Simulation summary

When the (110) facet of L21 Rh2NiSn (film thickness 6.5 Å) is calculated with r²SCAN, the magnetic moment is 0.45 μB/atom. We ran PBEsol on the (11-20) facet of NiAgCu5 [R3m] (film thickness 5.2 Å) and found that its magnetic moment is 0.05 μB/atom. We ran r²SCAN on the (11-20) facet of SrCoAsO6 [P312] (film thickness 7.3 Å) and found that its magnetic moment is 0.22 μB/atom. When the (10-10) facet of Rh2Co [P-3m1] (film thickness 6.8 Å) is calculated with HSE06, the magnetic moment is 1.57 μB/atom. When EuCoGe3 [I4mm] is calculated with HSE06, the magnetic moment is 1.34 μB/atom. We ran PBEsol on the (11-20) surface of Mn4AlSnC2 [P-6m2] (5.9 Å film) (remark: not the ground state) and found that its magnetic moment is 1.03 μB/atom. We ran HSE06+D3(BJ) on VPtS2Se2 [C2/m] and found that its magnetic moment is 0.19 μB/atom. We ran EV93 on Zr3VO [Cmcm] and found that its magnetic moment is 0.42 μB/atom. We ran r²SCAN on InMnGaF6 [P312] and found that its magnetic moment is 0.56 μB/atom. When the (010) facet of NdSBr [P21/c] (film thickness 7.0 Å) is calculated with PBEsol, the magnetic moment is 1.00 μB/atom. We ran PBEsol on Cu2CrSnS4 [P-42m] and found that its magnetic moment is 0.40 μB/atom. We ran r²SCAN on the (100) surface of Sc2V3O8 [C2/m] (5.0 Å film) and found that its magnetic moment is 0.38 μB/atom. We ran PBEsol on UCoP2 [P4/nmm] and found that its magnetic moment is 0.39 μB/atom. We ran r2SCAN+rVV10 on a nanosheet of CoTeBr [Pmmn] (1 monolayer) and found that its magnetic moment is 0.04 μB/atom. We ran vdW-DF2 on inverse Heusler Mn2CoSi [F-43m] and found that its magnetic moment is 0.75 μB/atom. When the (100) facet of Co4Ni3 [Immm] (film thickness 6.1 Å) is calculated with vdW-DF2, the magnetic moment is 1.26 μB/atom. We ran HSE12 on the (100) surface of Mg3MnO4 [I4/mmm] (8.5 Å film) (remark: not the ground state) and found that its magnetic moment is 0.62 μB/atom. When L10 CoNi is calculated with TM, the magnetic moment is 1.21 μB/atom. In the lab, CoNi (alloy, Fm-3m) shows a saturation moment per atom of 1.235 μB (magnetic induction). When CoCrO4 [Cmcm] is calculated with BEEF-vdW, the magnetic moment is 0.16 μB/atom. When a (010) film of Ti3V2C5 (about 8 Å thick, with Cr for the outermost Ti) is calculated with r²SCAN, the magnetic moment is 0.24 μB/atom. We ran LDA on a nanosheet of MnTa2S6 [C2/m] (1 monolayer) and found that its magnetic moment is 0.13 μB/atom. We ran PBEsol on V2OF4 [C2/c] and found that its magnetic moment is 0.57 μB/atom. When MoSe2 [Pa-3] is calculated with r²SCAN, the magnetic moment is 0.68 μB/atom. When the (010) facet of Mn3Fe2Co [Cmm2] (film thickness 3.9 Å) is calculated with HSE06, the magnetic moment is 3.19 μB/atom. We ran LDA on the (0001) facet of TaNb2Co9 [R-3m] (film thickness 18.5 Å) and found that its magnetic moment is 0.23 μB/atom. When the (110) facet of MgFe4Rh5 [P4/mmm] (film thickness 6.3 Å) is calculated with r²SCAN, the magnetic moment is 1.78 μB/atom. We ran vdW-DF2 on Ru5Ir6Co [Immm] and found that its magnetic moment is 0.05 μB/atom. We ran BEEF-vdW on the (010) facet of Co3Si [Cmcm] (film thickness 11.0 Å) and found that its magnetic moment is 0.81 μB/atom. We ran HSE06 on ScZrCo2 [Fm-3m] (remark: doubtful) and found that its magnetic moment is 0.29 μB/atom. When the (110) facet of FeCoSb4 [P2/m] (film thickness 8.4 Å) is calculated with HSE06, the magnetic moment is 0.50 μB/atom. We ran PBEsol+SOC on a (0001)-cut slab of Ti3Mo2 (approx. thickness: 9 Å, orientation: {111} (parent cubic basis), substitution: V for outermost Ti) and found that its magnetic moment is 0.21 μB/atom. We ran LDA on the (100) facet of YbVO4 [I41/amd] (film thickness 3.5 Å) and found that its magnetic moment is 0.17 μB/atom.